We ran r2SCAN meta-GGA on Hf4ZnC2S (P-6m2, No. 187) and found that its calculated band gap is 0.00 eV.
We ran DFT (PBEsol) on YScRuAg (P4mm) and found that its lowest zone-center optical phonon frequency (negative if imaginary) is 96.53 cm-1, its phonon-limited basal-plane resistivity at 300 K is 19.13 micro-ohm cm, its phonon-limited resistivity along the c axis at 300 K is 10.06 micro-ohm cm, its EPC constant λ is 0.274 and its mean free path le of conduction electrons at 300 K is 8.984 nm.
We ran DFT (PBEsol) on Li4NiZn3 (P4/mmm, No. 123) (in the Mg4NiZn3 lattice) and found that its calculated band gap is 0.00 eV.
We ran DFT (PBEsol) on Ba2CoPdN (P4/mmm) and found that its electronic DOS in a window of about ±0.4 eV centered on the Fermi energy is 0.494 states/eV per atom and its highest zone-center phonon frequency of the computed cell is 867.1 cm-1.
We ran DFT (PBEsol) on Pb4Zn2S3Se3 (P3m1, No. 156) and found that its electron band mass is 0.66 mₑ.
We ran DFT (PBEsol) on GaAlB2N4 (Pm) (-1.5% biaxial strain in the (010) plane) and found that its calculated band gap is 4.02 eV.
When Mg4Bi2O (I4/mmm) is calculated with TPSS, the E_f is -0.90 eV atom⁻¹.
When Ba3Lu2S6 (I4/mmm, No. 139) is calculated with HSE06 hybrid DFT, the calculated band gap is 2.44 eV.
We ran DFT-LDA on Cu2MgSiSe2Te2 (C2, No. 5) and found that its hole effective mass mh* harmonically averaged over directions is 0.269 mₑ.
When Hg5S4Se (Cm, No. 8) is calculated with N12-SX, the calculated lowest direct band-gap energy E_dir is 0.193 eV.
We ran DFT (PBEsol) on MgGa2 (P6/mmm, No. 191) (remark: without LO-TO splitting) and found that its highest phonon wavenumber at q = 0 (without LO–TO splitting) is 181 cm-1.
We ran SCAN+rVV10 on AlNbO4 (I-4m2) (remark: doubtful) and found that its electron band mass is 0.57 mₑ.
When Fe7Pd (R-3m, No. 166) is calculated with EAM (force field), the C44 is 65.20 GPa, the νH is 0.313, the polycrystalline longitudinal sound velocity is 5.686 km/s, the isotropic aggregate VS is 2.964 km/s and the Debye characteristic temperature from elastic data is 430.9 K.
We ran DFT (PBEsol) on BaRh2Sn (R-3m) (-1.5% uniaxial strain along [0001]) and found that its lowest zone-center optical phonon frequency (negative if imaginary) is 58.42 cm-1.
We ran r2SCANh on CsRbCaCl4 (I4mm, No. 107) and found that its calculated band gap is 6.35 eV.
When CaS2 (C2/c) is calculated with HSE06 hybrid DFT, the E_f is -1.45 eV atom⁻¹.
When SrMg2O3 (Immm, No. 71) is calculated with DFT (PBEsol) (remark: without LO-TO splitting), the highest phonon wavenumber at q = 0 (without LO–TO splitting) is 557 cm-1.
When YNiB2 (Amm2, No. 38) (pressure: 6 GPa) is calculated with HSE06 hybrid DFT (remark: without LO-TO splitting), the highest phonon wavenumber at q = 0 (without LO–TO splitting) is 1072 cm-1.
We ran WC on BaSr3Sn4O12 (P4/mmm) (remark: doubtful: it includes the strain energy of another functional's geometry) and found that its E_f is -2.29 eV atom⁻¹.
We ran r2SCAN meta-GGA on YCoSi (P4/nmm) and found that its lowest zone-center optical phonon frequency (negative if imaginary) is 140.0 cm-1.
We ran PET-OMat-S (machine-learned potential) on Cd4HgS4Te (Imm2, No. 44) (+1% equibiaxial strain in (001)) and found that its lowest zone-center optical phonon frequency (negative if imaginary) is 27.23 cm-1.
When VPO5 (P4/nmm, No. 129) is calculated with rVV10, the cell volume per atom is 11.7 Å^3/atom. In experiments on VPO5 (Pnma), the volume is 11.87 Å³/atom (diffraction).
When Ti5Nb (P6/mmm, No. 191) is calculated with HSE06 hybrid DFT, the Debye characteristic temperature from elastic data is 445.9 K.
When Al2GaSbAs2 (P1) is calculated with DFT (PBEsol), the E_f is -0.28 eV atom⁻¹.